DFT results

Within BEEF-vdW, Ni3Nb (Pmmn) is found to have a cell parameter a of 4.276 Å, a b lattice parameter of 5.144 Å and a lattice constant c of 4.577 Å. When Ni3Nb (Pmmn) is measured, a = 4.26, b = 5.116, c = 4.565 Å (diffraction, on the paper's own axes).
In2Au (Fm-3m) was studied in revTPSS, where its bulk modulus equals 72 GPa.
Within r2SCAN+D4, galena (PbS) (Fm-3m) is found to have a frequency of the highest optical mode at Γ with LO–TO splitting of 223 1/cm and a νLO(Γ) of 223 1/cm. Experiment gives PbS (Fm-3m) a zone-centre LO phonon of 212 cm⁻¹ (NaCl type, 300 K).
Within r2SCAN+rVV10, A15 IrCr3 is found to have a cell parameter a of 4.695 Å. In experiments on it, a = 4.678 Å (A15).
rhombohedral boron carbide (on the r2SCAN structure) was studied in evGW0, where its calculated minimum direct band gap equals 2.82 eV. In experiments on it, the band gap is 2.1 eV (rhombohedral, 298 K, listed as direct).
Os4LaSb12 (Im-3) was studied in AM05, where its magnetization M equals 0.00 Bohr magnetons per atom.
Within r2SCAN+D3, spinel tricobalt tetraoxide (remark: D3 may have made this false) is found to have a calculated minimum direct band gap of 1.31 eV.
Within B3LYP, L12 TaRh3 (Pm-3m) is found to have a magnetization M of 0.00 Bohr magnetons per atom.
orthorhombic yttrium orthoferrite was studied in BLYP, where its spin moment at the Fe site equals 3.54 μ_B.
Ga4Pb4GeS12 (P-42_1c) (on the r2SCAN structure) was studied in DD-r2SCANH with spin-orbit coupling, where its calculated VBM–CBM gap equals 3.13 eV. In the lab, Ga4Pb4GeS12 (P-421c) shows a band gap of 2.35 eV (optical spectrum).
Within r2SCAN0, monoclinic TlGaSe2 (C2/c) is found to have an atomic volume of 28.5 Å^3/atom. When it is measured, the volume is 28.00 Å³/atom (diffraction).
orthorhombic silicon disulfide was studied in revTPSS (remark: it relaxed far from the starting structure), where its calculated minimum direct band gap equals 3.93 eV.